Simulation summary

Calculations on N3PTi (space group Amm2, No. 38) with r²SCAN yield a lattice constant a of 2.823 Å, a lattice constant b of 5.312 Å, a lattice constant c of 8.483 Å, a density of 3.155 g/cm³ and a mean distance to the nearest neighbour of 1.694 Å.
With PBE, we obtain for CrCuGaMn (space group P4mm, No. 99) (under an applied pressure of 12 GPa) a lattice constant a of 3.069 Å, a lattice constant c of 5.260 Å, a density of 8.051 g/cm³ and a mean distance to the nearest neighbour of 2.522 Å.
With PBEsol, we obtain for GeNi2Si (space group Pmn21, No. 31) (biaxially strained by +2% in the (001) plane) a lattice constant a of 3.439 Å, a lattice constant b of 5.356 Å, a lattice constant c of 5.506 Å, a density of 7.143 g/cm³, a mean distance to the nearest neighbour of 2.309 Å and a shortest distance from Ge to its first shell of neighbours of 2.354 Å.
With PBEsol, we obtain for InSbOF5 (space group C2/m) a lattice constant a of 9.367 Å, a lattice constant b of 7.068 Å, a lattice constant c of 8.379 Å, a density of 4.553 g/cm³, a mean distance to the nearest neighbour of 1.983 Å and a β of the conventional cell of 113.9 °.
With r²SCAN, we obtain for Cd4SeTe3 (space group Pmm2, No. 25) (biaxially strained by -3% in the (100) plane) a lattice constant a of 4.707 Å, a lattice constant b of 8.865 Å, a lattice constant c of 6.238 Å, a density of 5.814 g/cm³, a mean distance to the nearest neighbour of 2.724 Å and a shortest distance from Te to its first shell of neighbours of 2.786 Å.
With PBEsol, we obtain for Mg2OS (space group P4/mmm, No. 123) (biaxially strained by -1% in the (001) plane) a lattice constant a of 3.367 Å, a lattice constant c of 4.781 Å, a density of 2.961 g/cm³, a mean distance to the nearest neighbour of 2.381 Å, a shortest distance from S to its first shell of neighbours of 2.381 Å and a longest distance from S to its first shell of neighbours of 2.391 Å.
With PBEsol, we obtain for Hf2N5Ti3 (space group I4/mmm, No. 139) a lattice constant a of 3.074 Å, a lattice constant c of 21.72 Å, a density of 9.231 g/cm³ and a mean distance to the nearest neighbour of 2.122 Å.
With PBEsol, we obtain for N4Nb3Ta (space group C2, No. 5) a lattice constant a of 4.077 Å, a lattice constant b of 10.22 Å, a lattice constant c of 4.077 Å, a density of 10.08 g/cm³, a mean distance to the nearest neighbour of 2.202 Å and a β of the conventional cell of 90.00 °.
With PBE+U, we obtain for F8LaMn2Na (space group I422, No. 97) a lattice constant a of 5.536 Å and a lattice constant c of 11.09 Å.
With rev-vdW-DF2, we obtain for B6N5P (space group Cm, No. 8) (biaxially strained by -0.8% in the (001) plane) a lattice constant a of 13.04 Å, a lattice constant b of 2.555 Å, a lattice constant c of 8.569 Å, a density of 2.127 g/cm³, a mean distance to the nearest neighbour of 1.477 Å and a shortest distance from B to its first shell of neighbours of 1.416 Å.
With PBE+U, we obtain for GdB2C2 (space group P4/mbm) a lattice constant a of 5.369 Å and a lattice constant c of 3.668 Å.
Calculations on Ge2NbSi2Ti3 (space group Pmmm, No. 47) with r²SCAN yield a lattice constant a of 3.633 Å, a lattice constant b of 4.583 Å, a lattice constant c of 7.481 Å, a density of 5.838 g/cm³, a mean distance to the nearest neighbour of 2.600 Å and a shortest distance from Ti to its first shell of neighbours of 2.584 Å.
As measured, MgTe (phase not stated) has a density of 3.86 g/cm³. With PBE+D3(BJ), we obtain for rock-salt MgTe a lattice constant a of 5.873 Å, a density of 4.980 g/cm³, a mean distance to the nearest neighbour of 2.937 Å, a shortest distance from Te to its first shell of neighbours of 2.937 Å and a longest distance from Te to its first shell of neighbours of 2.937 Å.
Calculations on Ag12SbSn3 (space group Pmm2, No. 25) with PBEsol yield a lattice constant a of 4.753 Å, a lattice constant b of 5.968 Å, a lattice constant c of 10.30 Å, a density of 10.07 g/cm³, a mean distance to the nearest neighbour of 2.918 Å and a shortest distance from Sb to its first shell of neighbours of 2.949 Å.
In the lab, CaO3Zr (perovskite type, Pnma) shows a density of 4.621 g/cm³ (X-ray cell volume). With PBE, we obtain for CaO3Zr (space group Cm, No. 8) a lattice constant a of 14.28 Å, a lattice constant b of 3.358 Å, a lattice constant c of 8.516 Å, a density of 4.453 g/cm³, a mean distance to the nearest neighbour of 2.101 Å and a β of the conventional cell of 100.8 °.
With PBE+U, we obtain for Ni2O9Sr4Y2 (space group Fmmm, No. 69) a lattice constant a of 8.556 Å, a lattice constant b of 8.694 Å and a lattice constant c of 15.38 Å.
Calculations on S2Se2TaW (space group P3m1, No. 156) with PBE+D3(BJ) yield a lattice constant a of 3.290 Å, a lattice constant c of 12.35 Å, a density of 8.416 g/cm³, a mean distance to the nearest neighbour of 2.480 Å, a shortest distance from S to its first shell of neighbours of 2.426 Å and a longest distance from S to its first shell of neighbours of 2.451 Å.
As measured, MoN (hexagonal) has a density of 9.18 g/cm³ (theoretical (full) density). Calculations on MoN (space group P63/mmc, No. 194) with PBEsol yield a lattice constant a of 2.834 Å, a lattice constant c of 11.30 Å, a density of 9.290 g/cm³, a mean distance to the nearest neighbour of 2.147 Å, a shortest distance from Mo to its first shell of neighbours of 2.133 Å and a longest distance from Mo to its first shell of neighbours of 2.191 Å.
Calculations on Ca2Fe6Mg2O13 (space group Pm, No. 6) with PBE+U yield a lattice constant a of 5.420 Å, a lattice constant b of 6.205 Å, a lattice constant c of 8.556 Å and a β of the conventional cell of 99.70 °.
Calculations on MoSSeTi (space group P3m1, No. 156) (+0.75% [11-20] uniaxial strain) with PBEsol yield a lattice constant a of 3.259 Å, a lattice constant c of 6.587 Å, a density of 6.949 g/cm³, a mean distance to the nearest neighbour of 2.458 Å, a shortest distance from Mo to its first shell of neighbours of 2.440 Å and a longest distance from Mo to its first shell of neighbours of 2.605 Å.
Calculations on wurtzite SiGe (space group P63mc) with PBE yield a lattice constant a of 3.941 Å, a lattice constant c of 6.509 Å, a density of 3.821 g/cm³ and a mean distance to the nearest neighbour of 2.418 Å.
Calculations on Hf3TiO8 (space group Pmm2) with LDA yield a lattice constant a of 3.483 Å, a lattice constant b of 6.981 Å, a lattice constant c of 5.072 Å, a density of 9.579 g/cm³ and a mean distance to the nearest neighbour of 1.987 Å.
Measurements on unstrained BGaO3 (R-3c) find a = 4.571, c = 14.192 Å (single crystal, 293 K, single-crystal X-ray diffraction). With PBE, we obtain for calcite-type BGaO3 (biaxially strained by +3% in the (0001) plane) a lattice constant a of 4.771 Å, a lattice constant c of 14.14 Å, a density of 4.594 g/cm³, a mean distance to the nearest neighbour of 1.532 Å, a shortest distance from B to its first shell of neighbours of 1.400 Å and a longest distance from B to its first shell of neighbours of 1.400 Å.
Calculations on ZrTi3S8 (space group C222) (-1% biaxial strain in the (001) plane) with r²SCAN yield a lattice constant a of 6.850 Å, a lattice constant b of 10.45 Å, a lattice constant c of 6.978 Å, a density of 3.268 g/cm³, a mean distance to the nearest neighbour of 2.411 Å and a shortest distance from Zr to its first shell of neighbours of 2.512 Å.